As measured, In (I4/mmm) has a volume of 26.02 Å³/atom (diffraction). DFT (PBE) predicts that bcc In has a cell volume per atom of 28 A^3/atom.

PET-MAD-S 1.6+D3(BJ) (machine-learned potential) gives the (010) surface of InGaAl2N4 (Cm) (6.5 Å film) a surface formation energy of 2.1 J/m2.